Computed values

DFT (r2SCAN) run on Al2GaFe5 (space group I4/mmm) finished: heat of formation = -0.11 eV per atom
AMSET without the carriers' screening of phonons (r2SCAN's bands fitted to HSE06's, with spin-orbit coupling) run on Ag2ZnGeS4 (space group Pc), temperature: 600, bands: hse06, carriers: electrons, doping: 19 finished: S (AMSET, n_e = 10¹⁹ cm⁻³, T = 600 K) = -198 μV/K, AMSET power factor at 600 K and optimal electron doping = 4.3 μW/(cm K²), (S²σ)_max along the best-performing axis (n-type, T = 600 K, AMSET) = 4.6 μW/(cm K²), thermoelectric power factor (PF) anisotropy ratio, best/worst axis, with electron doping optimised for the best axis (AMSET, T = 600 K) = 1.1, maximum figure of merit zT under electron doping at 600 K using an assumed lattice thermal conductivity = 0.22
DFT (r2SCAN) run on ZrNa2Se3 (space group C2/m) finished: magnetization M = 0.00 μ_B/atom
G₀W₀@HSE06 run on VIn3O6 (space group R-3), start: HSE06 finished: HSE06+G0W0 band gap = 1.93 eV, smallest same-spin direct gap from G0W0 on top of HSE06 = 2.25 eV, exchange splitting of the conduction band minimum from G0W0 on top of HSE06 = 0.09 eV, valence band edge spin splitting (HSE06+G0W0) = 2.34 eV
r2SCAN+rVV10 run on NbInNd2O7 (space group Imma) (remark: 4f moments left out) finished: magnetization M = 0.00 μ_B/atom
DFT (r2SCAN) run on SnInLiO4 (space group Imma) finished: LTC in the direction of easiest heat flow at 300 K from the phonon Boltzmann equation at the r2SCAN level = 10.83 W m⁻¹ K⁻¹
r2SCAN, for the best-conducting or the mean polarisation run on Zn2Mg4La (space group Pnnm) finished: ħω_p of the lowest plasmon (most conductive polarisation or polarisation average) = 11.39 eV
DFT (r2SCAN) run on orthorhombic BaSiO3 finished: largest principal value of the lattice thermal conductivity tensor at 300 K calculated with the r²SCAN functional = 2.41 W m⁻¹ K⁻¹
DFT (r2SCAN) run on Al4Au4Ba (space group I4/m) finished: bulk modulus B = 90 GPa
r2SCAN+rVV10 run on V4TaSb4 (space group I4/m) finished: calculated band gap = 0.00 eV
DFT (r2SCAN) run on In2Ba4O (space group I4_1/amd) finished: volume = 33.4 Å^3/atom
hybrid DFT (HSE06) run on wurtzite GaAs (space group P63mc) finished: calculated minimum direct band gap = 1.29 eV, D_calc = 5.24 g/cm3, ΔE vs. competing phases = 11 meV/atom; vs measured: GaAs (ZnS type, F-43m): band gap 1.35 eV (298 K); GaAs (zincblende, F-43m): density 5.317 g/cm³ (300 K)
hybrid DFT (HSE06) run on tetragonal BaTiO3 (space group P4mm) finished: calculated minimum direct band gap = 3.69 eV; vs measured: smallest direct gap 3.05 eV (tetragonal, single crystal, 298 K, from k^2 extrapolation, optical absorption edge)
r2SCAN+rVV10 run on Mg3ZnO4 (space group Pm-3m) finished: D_calc = 4.51 g/cm3, ΔE vs. competing phases = 17 meV/atom, cohesive energy = 4.99 eV per atom
DFT (r2SCAN) run on delta-NbN finished: shear modulus = 131 GPa, elastic modulus (E) = 347 GPa; vs measured: shear modulus 165 GPa (Voigt average of elastic constants measured by neutron scattering), Young's modulus 360 GPa (cubic, 298 K)
hybrid DFT (HSE06) run on PbSi3O8 (space group P3_221) finished: magnetization M = 0.00 μ_B/atom
DFT (r2SCAN) run on HfAg3NaTe4 (space group P-43m) finished: volume = 32.7 Å^3/atom
Boltzmann equation in r2SCAN run on Zn2TeS (space group I-42d), temperature: 300 finished: average lattice thermal conductivity at 300 K from the Boltzmann transport equation with r2SCAN = 14.32 W m⁻¹ K⁻¹, lattice thermal conductivity along the least conductive direction at 300 K (BTE, r2SCAN) = 14.18 W m⁻¹ K⁻¹, ratio of maximum to minimum directional lattice thermal conductivity at 300 K from the Boltzmann transport equation with the r2SCAN functional = 1.03, mean phonon Γ/ω at 300 K (r2SCAN BTE) = 1.52 %, coherence fraction κ_C/(κ_P + κ_C) at 300 K from r2SCAN BTE calculations = 0.95 %
r2SCAN+rVV10 run on KBa3Bi4O12 (space group Pmm2) finished: volume = 15.9 Å^3/atom
DFT (r2SCAN) run on Ga2CuRh (space group Fm-3m) finished: volume = 13.4 Å^3/atom
HSE06, of the electrons alone, at long wavelengths run on NbHfNa3Si3O12 (space group Cc) finished: optical birefringence = 0.019, real part of the refractive index = 1.709
DFT (r2SCAN) run on HgGa4Sb4Te (space group Cm), carriers: holes, per-atom: 0.05 finished: SC transition temperature (r2SCAN, hole-doped, 0.05 h⁺/atom) = 0.0 K, anisotropic T_c at a doping of 0.05 holes per atom (r2SCAN) = 0.0 K, electron-phonon coupling strength calculated with r2SCAN at a hole concentration of 0.05 per atom = 0.24, ω_log (r2SCAN, 0.05 holes/atom) = 11.1 meV
r2SCAN+rVV10 run on BaZnBiAs (space group I4/mmm), (105) surface finished: surface energy = 0.62 J m⁻²
hybrid DFT (HSE06) run on AlZn2CuTe4 (space group I-42m) finished: calculated minimum direct band gap = 2.15 eV, calculated energy gap including spin-orbit interaction = 1.91 eV, D_calc = 5.36 g/cm3, ΔE vs. competing phases = 1 meV/atom